First-principles data

Experimentally, Sn3N4 (Fd-3m) has a band gap of 1.6 eV (γ, spinel, direct, approximate). Within HSEsol, spinel Sn3N4 [Fd-3m] is found to have a calculated widest gap near the Fermi level of 1.601 eV and a calculated gap between filled and empty levels of 1.601 eV.
Within HSE06@PBE, Bi-site Sn (SnBi) (8-fold site) in Bi2SO5 [Aem2] (substituted fraction x = 1/8) is found to have a calculated widest gap near the Fermi level of 1.477 eV, a calculated gap between filled and empty levels of 1.385 eV, a net spin moment of the cell of 1 μB and a largest spin moment on one atom of 0.286 μB.
Within HSE06@PBE, Cl-site Se (SeCl) (site 2 of 4) in BaMgF2Cl2 [Cm] (substituted fraction x = 1/8) is found to have a calculated widest gap near the Fermi level of 3.438 eV, a calculated gap between filled and empty levels of 1.704 eV, a net spin moment of the cell of 1 μB and a largest spin moment on one atom of 0.308 μB.
As measured, WMoS2Se2 (alloy, P63/mmc) has an optical gap of 1.74 eV (nanostructure, UV-Vis absorbance). Within PBE+D3(BJ), S-site As (AsS) (next to 3 W) in WMoS2Se2 [P3m1] (substituted fraction x = 1/8) is found to have a calculated widest gap near the Fermi level of 0.438 eV and a calculated gap between filled and empty levels of 0.000 eV.
Within DFT-LDA, a neutral S monovacancy (VS) (site 1 of 3) in ZrSnS3Se [P3m1] (periodic cell with 24 atoms) is found to have a calculated widest gap near the Fermi level of 0.400 eV and a calculated gap between filled and empty levels of 0.400 eV.
Within HSE06@PBE, spinel CdIn2O4 is found to have a calculated widest gap near the Fermi level of 2.470 eV and a calculated gap between filled and empty levels of 2.470 eV.
Within HSE06 hybrid DFT, Ge5SiN8 [Pm] is found to have a calculated widest gap near the Fermi level of 4.129 eV and a calculated gap between filled and empty levels of 4.129 eV.
Experiment gives Sn0.25Ge0.75S (Pnma) a band gap of 1.4 eV (nanostructure, diffuse reflectance). Within HSE06@PBE, ordered Sn0.25Ge0.75S [Pm] is found to have a calculated widest gap near the Fermi level of 1.404 eV and a calculated gap between filled and empty levels of 1.404 eV.
A neutral Se antisite on the Pd site (SePd) in PtPdSe2S2 [P2_1/c] (periodic cell with 24 atoms) was studied in HSE06@PBE, where its calculated widest gap near the Fermi level equals 0.828 eV and its calculated gap between filled and empty levels equals 0.828 eV.
Si-site Al (AlSi) (site 2 of 2) in LaSi2NbO8 [I-4m2] (substituted fraction x = 1/8) was studied in DFT (PBEsol), where its calculated widest gap near the Fermi level equals 2.594 eV and its calculated gap between filled and empty levels equals 0.000 eV.
Si substituting for Ga (next to 1 As and 3 Sb) in Ga3Al3As5Sb [P3m1] (8.33% Si) was studied in PBE+D3, where its calculated widest gap near the Fermi level equals 0.307 eV and its calculated gap between filled and empty levels equals 0.000 eV.
Within HSE06@PBE, a neutral In antisite on the Ga site (InGa) (next to 1 In and 3 S) in InGa3Se2S2 [P3m1] (periodic cell with 32 atoms) is found to have a calculated widest gap near the Fermi level of 1.600 eV and a calculated gap between filled and empty levels of 1.600 eV.
Within DFT (PBE), In-site Zn (ZnIn) in Sc2InAl2N5 [R3m] (substituted fraction x = 1/4) is found to have a calculated widest gap near the Fermi level of 0.855 eV and a calculated gap between filled and empty levels of 0.000 eV.
In the lab, undoped HfO2 (monoclinic, P21/c) shows a band gap of 5.7 eV. A neutral O vacancy (4-fold site) in HfO2 [Pca21] (24-atom cell) was studied in HSE03, where its calculated widest gap near the Fermi level equals 2.905 eV and its calculated gap between filled and empty levels equals 2.072 eV.
sulvanite Cu3NbS4 [P-43m] was studied in DFT (PBEsol), where its calculated widest gap near the Fermi level equals 1.643 eV and its calculated gap between filled and empty levels equals 1.643 eV.
A neutral Se monovacancy (VSe) (site 1 of 2) in InGaAl2Se6 [R3] (periodic cell with 30 atoms) was studied in HSE06@PBE, where its calculated widest gap near the Fermi level equals 1.243 eV and its calculated gap between filled and empty levels equals 1.243 eV.
Si-site Al (AlSi) in SiGe2N4 [P2_1/m] (substituted fraction x = 1/4) was studied in PBE+D3 (remark: doubtful: the moment doesn't fit the electron count, so bands are partly filled on this k-mesh), where its calculated widest gap near the Fermi level equals 2.547 eV and its calculated gap between filled and empty levels equals 0.000 eV.
Al3InGa2N6 [P1] was studied in HSEsol, where its calculated widest gap near the Fermi level equals 3.410 eV and its calculated gap between filled and empty levels equals 3.410 eV.
As measured, unstrained OsSi (cubic FeSi type, P213) has a band gap of 0.34 eV (300 K). Within HSEsol, OsSi [R3] (biaxially strained by +1% in the (111) plane) is found to have a calculated widest gap near the Fermi level of 1.123 eV and a calculated gap between filled and empty levels of 1.123 eV.
K2BaSi4 [Ima2] was studied in PBE+D3, where its calculated widest gap near the Fermi level equals 1.171 eV and its calculated gap between filled and empty levels equals 1.171 eV.
In experiments on W0.75Mo0.25S2 (alloy, P63/mmc), the band gap is 2.27 eV (1 layer, 300 K, scanning tunnelling spectroscopy). Within r²SCAN+D3(BJ), W-site Nb (NbW) (site 2 of 3) in ordered W0.75Mo0.25S2 [Pmm2] (substituted fraction x = 1/6) is found to have a calculated widest gap near the Fermi level of 0.535 eV and a calculated gap between filled and empty levels of 0.000 eV.
As measured, Mg0.5Zn0.5O (alloy, P63mc) has a band gap of 4.5 eV (film). Within DFT-LDA, ordered Mg0.5Zn0.5O [C2/m] is found to have a calculated widest gap near the Fermi level of 2.020 eV and a calculated gap between filled and empty levels of 2.020 eV.
As measured, undoped SiC (cubic, F-43m) has a band gap of 2.39 eV (300 K). Within HSE06 hybrid DFT, Bi substituting for Si in 3C-SiC [F-43m] (1 in 16) is found to have a calculated widest gap near the Fermi level of 2.198 eV and a calculated gap between filled and empty levels of 0.000 eV.
Within r2SCAN meta-GGA, a neutral N monovacancy (VN) (site 2 of 8) in In4Ga3AlN8 [Cm] (periodic cell with 32 atoms) (remark: doubtful: the moment doesn't fit the electron count, so bands are partly filled on this k-mesh) is found to have a calculated widest gap near the Fermi level of 1.279 eV and a calculated gap between filled and empty levels of 0.000 eV.